## orthorhombic PbCsBr3 in Pnma, orthorhombic
PET-OMAD-S (machine-learned potential) results
V/N: 36.6 Å³/atom
measured: volume 39.83 Å³/atom (diffraction)

## TaNb2N3 in Amm2, (010) surface, 8.8 Å film
PBEsol results
surface formation energy: 3.30 J m⁻²